rhombohedral intermetallic BaMgAgAl [R3m]; PET-OMAD-S (machine-learned potential); atomic volume: 29 Å3/atom
CsTlCdTiO4 [I-4]; GGA-PBEsol; atomic volume: 19 Å3/atom
tetragonal intermetallic Ir2CoNi [I-4m2]; MACE-MPA-0 (machine-learned potential); atomic volume: 13 Å3/atom
monoclinic intermetallic NbV6Mo2 [C2/m]; r2SCAN+D3(BJ)-ATM+SOC; atomic volume: 14 Å3/atom
orthorhombic Ti8SnGeN4O2 [Imm2]; r²SCAN; atomic volume: 12 Å3/atom
tetragonal intermetallic CaMg5La4 [P4/mmm]; GGA-PBEsol; atomic volume: 30 Å3/atom
tetragonal Cd5Se3Te2 [I-4m2]; GGA-PBEsol; atomic volume: 30 Å3/atom
tetragonal intermetallic TaTi2NbAl4 [I4/mmm]; PET-OMAD-S (machine-learned potential); atomic volume: 16 Å3/atom
hexagonal intermetallic Ca2Zn3Al [P63/mmc]; r²SCAN; atomic volume: 20 Å3/atom
tetragonal intermetallic Pt4Cu [I4/m]; GGA-PBEsol; atomic volume: 14 Å3/atom
BaYSe2H [P4/mmm]; HSE; atomic volume: 26 Å3/atom
orthorhombic Sc3FeC4 (scandium iron carbide) [Immm]; PET-OMat-S (machine-learned potential); atomic volume: 11 Å3/atom [experiment: volume 11.16 Å³/atom (293 K, diffraction)]